r2SCAN predicts that tetragonal AgBiO$_{2}$ in P4mm has a V/N of 16 Å³ per atom.
MACE-MPA-0 (machine-learned potential) gives cuprite Cu$_{2}$O a longitudinal wave speed c$_{L}$ in a polycrystal of 4.589 km s⁻¹, a speed of sound (shear waves, polycrystal) of 1.197 km s⁻¹ and an elastic Debye temperature θ$_{D}$ of 172.2 K. When it is measured, the longitudinal speed of sound is 4.5 km/s (single crystal) and the Debye temperature is 181 K (from elastic constants).
r2SCAN gives orthorhombic ordered Ta$_{0.25}$Nb$_{0.75}$P in Cmmm an electronic density of states near the Fermi level (within about 0.2 eV) of 0.701 states/eV per atom.
PET-OMAD-S (machine-learned potential) predicts that monoclinic GeSi$_{5}$ in Cm (biaxial ε$_{∥}$ = -1.2%, (001) plane) has a V/N of 22 Å³ per atom.
r2SCAN+D4 predicts that tetragonal ordered In$_{0.6}$Al$_{0.4}$P in I$\bar{4}$m2 (biaxial ε$_{∥}$ = +1%, (001) plane) has a calculated energy gap of 1.7 eV. As measured, In0.6Al0.4P (alloy, P63mc) has a band gap of 2.23 eV (nanostructure, 300 K, photoluminescence).
PBEsol predicts that trigonal Al$_{3}$As$_{2}$Sb in P3m1 (uniaxially strained by -0.75% along [1$\bar{1}$00]) has a mean transverse normal strain of 0.190 %.
PET-OMAD-S (machine-learned potential) predicts that TiVMnFe in P4mm has a V/N of 12 Å³ per atom.
PBE gives vacancy-ordered double perovskite Rb2PdCl6 in Fm-3m (remark: doubtful) a directionally averaged hole effective mass (harmonic mean) of 1.880 m0.
WC predicts that wurtzite ZnTe in P63mc has a V/N of 29 Å³ per atom. In the lab, it shows a volume of 27.59 Å³/atom (diffraction).
PBE predicts that Bi2CTe in Cm has an electronic density of states near the Fermi level (within about 0.2 eV) of 0.159 states/eV per atom and an average electron speed at the Fermi level of 4.397 10⁵ m/s.
PBEsol gives Ti3Pd3GeSi2 in P-62m (-1.2% biaxial strain in the (0001) plane) a calculated energy gap of 0.0 eV.
PBE+D3(BJ)-ATM gives alpha-cristobalite SiO$_{2}$ in P4$_{1}$2$_{1}$2 (under 1.5 GPa pressure) a lowest optical phonon frequency at Γ (imaginary shown as negative) of 72.45 cm^-1.